First-principles data

r2SCAN gives ErS (Fm3̄m) (remark: not the ground state) a density of states within about 0.2 eV of the Fermi energy of 3.472 states/eV per atom, a mean Fermi speed of 0.713 10⁵ m/s, a spin polarisation of the electronic states near the Fermi level of -92.96 % and a largest single-site spin moment (m_max) of 2.442 μ_B.

PBE+D3(BJ) predicts that SbGaSe₂Te (Cm) (-0.5% biaxial strain in the (100) plane) has a density of states within about 0.2 eV of the Fermi energy of 0.328 states/eV per atom, a strain energy per atom of 0.333 meV/atom and a direction-averaged in-plane stress σ_ip (positive for tension) of -0.385 GPa.

WC gives B1 GdN (at 8 GPa) a density of states within about 0.2 eV of the Fermi energy of 0.077 states/eV per atom, a spin polarisation of the electronic states near the Fermi level of 54.17 % and a largest single-site spin moment (m_max) of 6.947 μ_B. As measured, GdN (Fm-3m) has an ordered moment of 7 μB (film, 79.4 nm, for Gd, SQUID saturation magnetisation).

PBE predicts that Ru₂NF₂Cl (Pmmm) has a density of states within about 0.2 eV of the Fermi energy of 0.478 states/eV per atom.

r2SCAN gives Co₂RuSi₆ (P3̄m1) a density of states within about 0.2 eV of the Fermi energy of 0.340 states/eV per atom.

rev-vdW-DF2 predicts that MoZrSiGe (Pmmm) (at 12 GPa) has a density of states within about 0.2 eV of the Fermi energy of 0.534 states/eV per atom and a mean Fermi speed of 5.620 10⁵ m/s.

PBE predicts that Bi₂GaAl (P4̄m2) has a density of states within about 0.2 eV of the Fermi energy of 0.302 states/eV per atom.

r2SCAN predicts that NbVHf₂N₄ (P6̄m2) (on the lattice of Hf2TaNbN4) has a density of states within about 0.2 eV of the Fermi energy of 0.452 states/eV per atom.

LDA predicts that a sheet of MnTe (remark: doubtful) has a density of states within about 0.2 eV of the Fermi energy of 0.746 states/eV per atom.

PBE predicts that Fe2PI (R-3m) has a density of states within about 0.2 eV of the Fermi energy of 0.928 states/eV per atom, a mean Fermi speed of 2.010 10⁵ m/s, a spin polarisation of the electronic states near the Fermi level of -48.12 % and a largest single-site spin moment (m_max) of 0.993 μ_B.

LAK predicts that Zn₂SrN₂ (P2/m) (-0.8% uniaxial strain along [100]) has a density of states within about 0.2 eV of the Fermi energy of 0.152 states/eV per atom.

LDA predicts that PtHfSe₄ (C2/m) (+3.6% biaxial strain in the (100) plane, other dimensions held) (remark: doubtful) has a density of states within about 0.2 eV of the Fermi energy of 0.140 states/eV per atom.

GFN1-xTB (tight binding) predicts that WZrS3Se (P3m1) (remark: doubtful: it relaxed to a cell whose proportions differ from the given one's by over 8%) has a density of states within about 0.2 eV of the Fermi energy of 0.415 states/eV per atom.

PBEsol predicts that Cr3B4 (Immm) has a density of states within about 0.2 eV of the Fermi energy of 0.649 states/eV per atom.

PBEsol gives NiCo (Pm3̄m) a density of states within about 0.2 eV of the Fermi energy of 1.752 states/eV per atom, a mean Fermi speed of 2.068 10⁵ m/s, a spin polarisation of the electronic states near the Fermi level of -84.33 %, a largest single-site spin moment (m_max) of 1.651 μ_B and a total energy with respect to the P4/nmm structure of 165.5 meV/atom. Measurements on NiCo (Fm-3m) find an ordered moment of 1.8 μB (for Co, neutron diffraction).

r²SCAN+D4 gives tetragonal LaC2 (I4/mmm) (at 8 GPa) a density of states within about 0.2 eV of the Fermi energy of 0.300 states/eV per atom and a mean Fermi speed of 8.007 10⁵ m/s.